Simulation summary

At the HSE12s level, zirconium germanide (Zr2Ge) (P4/nmm, #129) shows a volume of 20 Å³/atom.

According to HSE06, lithium sodium indium chloride (Li2NaInCl6) (R3, #146) has a theoretical band gap of 5.1 eV.

According to PBEsol, BaTiF6 (Fm-3m) has a bulk modulus of 45 GPa.

According to optPBE-vdW, magnesium zinc sulfide (MgZn2S3) (P3m1, #156) (+1% biaxial strain in the (0001) plane) has an energy relative to the unstrained cell of 1.593 meV/atom and a mean in-plane stress, positive in tension of 1.243 GPa.

According to HSEsol, rubidium gold chloride (Rb2AuCl) (Fm-3m, #225) has a lowest optical phonon at the zone centre (negative if imaginary) of 63.80 cm⁻¹.

According to LDA, Cu3Au-type HfIr3 has a density of states within about 0.2 eV of the Fermi level of 0.716 states/eV per atom and a mean Fermi velocity of 4.967 10⁵ m/s.

At the PET-OMat-S (machine-learned potential) level, AgAlSnS4 (I-4) (+1.6% biaxial strain in the (001) plane) shows an energy relative to the unstrained cell of 1.426 meV/atom and a mean in-plane stress, positive in tension of 0.605 GPa.

At the PBEsol level, magnesium zirconium trioxide (R-3, #148) shows a lowest optical phonon at the zone centre (negative if imaginary) of 172.2 cm⁻¹, a mean lattice thermal conductivity at 300 K of 8.478 W/(m K), a lattice thermal conductivity across the c axis at 300 K of 8.475 W/(m K) and a mean lattice thermal conductivity at 300 K with a single isotope of each element of 8.596 W/(m K).

At the HSE06 level, the Ti-Ta-Mo-Al compound TiTaMoAl (Pmmm, #47) shows a formation energy of -0.2 eV/atom.

At the PBEsol+DMFT level, copper nickel silicide (CuNi2Si) (I4/mcm, #140) (on the lattice of PtNi2Si) shows a largest lasting moment of a d shell in the paramagnet of 0.068 μB, a largest instantaneous moment of a d shell of 0.987 μB and a mass enhancement of the quasiparticles of 1.304.

At the r2SCAN level, ZnCd2C3N6 (C2/m) (+1% biaxial strain in the (010) plane) (remark: without LO-TO splitting) shows a highest zone-center phonon frequency of 2038 cm-1.

According to r2SCANh, K2HgSnSe4 (I-42m) (-3% biaxial strain in the (001) plane) has a theoretical band gap of 2.4 eV. When unstrained K2HgSnSe4 (tetragonal) is measured, the band gap is 2.01 eV.

At the TM level, HfZrTaNb5S12 (P1, #1) shows a formation energy of -1.2 eV/atom.

According to PET-OMat-S (machine-learned potential), HfTi3Si2C6 (P3m1, #156) (-0.75% biaxial strain in the (0001) plane) has a volume of 13 Å³/atom.

According to r2SCAN, indium gallium arsenide (In6GaAs7) (R3m, #160) has a formation energy of -0.4 eV/atom.

At the SCAN level, In2B3P5 (Imm2) (on the lattice of Ga2B3P5) shows a density of states within about 0.2 eV of the Fermi level of 0.050 states/eV per atom.

According to LDA, strontium selenate (I41/a, #88) (-1.5% biaxial strain in the (001) plane) has an energy relative to the unstrained cell of 3.607 meV/atom and a mean in-plane stress, positive in tension of -2.636 GPa.

At the r2SCAN+D3(BJ) level, HfSnS4 (P-3m1) (+1% biaxial strain in the (0001) plane) shows an energy relative to the unstrained cell of 2.271 meV/atom and a mean in-plane stress, positive in tension of 1.674 GPa.

According to r2SCAN, tin silicide (Sn3Si7) (I-4m2, #119) (-3% uniaxial strain along [110]) has a lowest optical phonon at the zone centre (negative if imaginary) of 36.26 cm⁻¹.

According to MACE-MPA-0 (machine-learned potential), TaNb3As4O4 (Cm) has a formation energy of -1.2 eV/atom.

At the HSE06 level, sodium scandium niobium oxide (NaSc2NbO6) (R3, #146) shows a formation energy of -3.1 eV/atom.

According to PBEsol, barium calcium selenide (Ba4CaSe5) (I4/mmm, #139) (on the lattice of Ba4CaTe5) has a lowest optical phonon at the zone centre (negative if imaginary) of -70.76 cm⁻¹, a mean electronic relative permittivity of 5.167, a long-wavelength refractive index (mean over directions) of 2.273 and a birefringence (extraordinary less ordinary index) of -0.003.

At the TM level, Al3BP3Sb (P3m1, #156) (at 4 GPa) shows a volume of 19 Å³/atom.

According to HISS, dicalcium stannate (Pbam, #55) (-3% biaxial strain in the (001) plane) has a volume of 12 Å³/atom. Experiment gives unstrained Ca2SnO4 (Pbam) a volume of 13.02 Å³/atom (diffraction).

According to PBEsol, CaAg2Cu4 (I4/mmm) (remark: without LO-TO splitting) has a highest zone-center phonon frequency of 264 cm-1.

According to mBJ, NaBaSrO6I (F-43m, #216) has a mean electron effective mass of 0.66 m_e.

According to r2SCAN, Mg2CdZnS4 (R3m) has a formation energy of -1.3 eV/atom.

At the PET-OMat-S (machine-learned potential) level, yttrium ruthenium phosphide (YRu2P2) (I4/mmm, #139) shows a lowest optical phonon at the zone centre (negative if imaginary) of 113.6 cm⁻¹.

According to PBEsol, Mg2ZnAs2 (P3m1) (-0.75% biaxial strain in the (0001) plane) has an energy relative to the unstrained cell of 1.065 meV/atom and a mean in-plane stress, positive in tension of -1.096 GPa.

At the HSE06 level, the Mg-Zr-Ti compound MgZr2Ti (P4/mmm, #123) shows an elastic constant C13 of 39.29 GPa, an elastic constant C33 of 137.5 GPa, an elastic constant C44 of 53.45 GPa, a Poisson's ratio (Hill average) of 0.238, a longitudinal speed of sound in a polycrystal of 5.375 km/s and a transverse speed of sound in a polycrystal of 3.151 km/s.

According to DD-r2SCANH+SOC, KTlH2F4 (I422, #97) has a theoretical band gap of 7.9 eV.

At the rVV10 level, Al4Te4BrClI2 (P1, #1) shows a theoretical band gap of 1.6 eV.